{"compound": "EuMnCl4", "space_group": "Cmcm", "method": "DFT-PBE", "calculated Eg [eV]": 0.57}
{"compound": "CuMgP", "space_group": "Pnma", "method": "DFT-r2SCAN", "calculated Eg [eV]": 0.21}
{"compound": "diamond cubic Si", "space_group": "Fd-3m", "experiment": "band gap 1.1 eV (diamond cubic)", "method": "DFT-HSE06", "calculated Eg [eV]": 1.13}
{"compound": "Sr2OTe", "space_group": "P4/nmm", "method": "DFT-HSE06", "calculated Eg [eV]": 2.80}